| compound | space group | theory | volume [Å³/atom] | experiment |
|---|---|---|---|---|
| orthorhombic AgAl3 | No. 59 | r²SCAN | 16.2 | - |
| monoclinic elemental phosphorus | No. 12 | HSE06+D3 | 23.0 | P (Cmce): volume = 19.03 Å³/atom (293 K, diffraction) |
| Zr5Ge4 | P41212 | r²SCAN | 19.3 | - |
| rhombohedral Se8SnTi4 | No. 166 | r²SCAN+rVV10 | 23.9 | - |